{"formula": "Pt", "xc": "DFT-PBE", "atomic volume [Å^3/atom]": 15.6, "experiment": "volume 15.09 Å³/atom (diffraction)"}
{"formula": "BaPdZnAs2", "sg": "C2/m", "xc": "DFT-PBE", "atomic volume [Å^3/atom]": 22.7}
{"formula": "TiNbCrN3", "sg": "P-3m1", "case": "P-3m1 order with 0% unlike pairs", "xc": "DFT-PBEsol", "atomic volume [Å^3/atom]": 9.4}
{"formula": "rock-salt TiC", "sg": "Fm-3m", "case": "+1.5% biaxial strain in the (001) plane", "xc": "MEAM (force field)", "atomic volume [Å^3/atom]": 11.1, "experiment": "unstrained TiC (Fm-3m): volume 10.13 Å³/atom (diffraction)"}